First-principles data

Within PBE, BaMo₃Te₃ (P6₃/m, #176) (compare: mixture) is found to have a band gap in PBE of 0.00 eV.
Within PBE, Ni₃CdZn₂ (P4/mmm, #123) (compare: mixture) is found to have a band gap in PBE of 0.00 eV.
Within PBE, BaSn₃ (P6₃/mmc, #194) (compare: mixture) is found to have a band gap in PBE of 0.00 eV. In the lab, it shows a band gap of 0 eV (metallic, no gap).
Within PBE, Mn₂NH (P4/mmm, #123) (compare: elements) is found to have a band gap in PBE of 0.00 eV.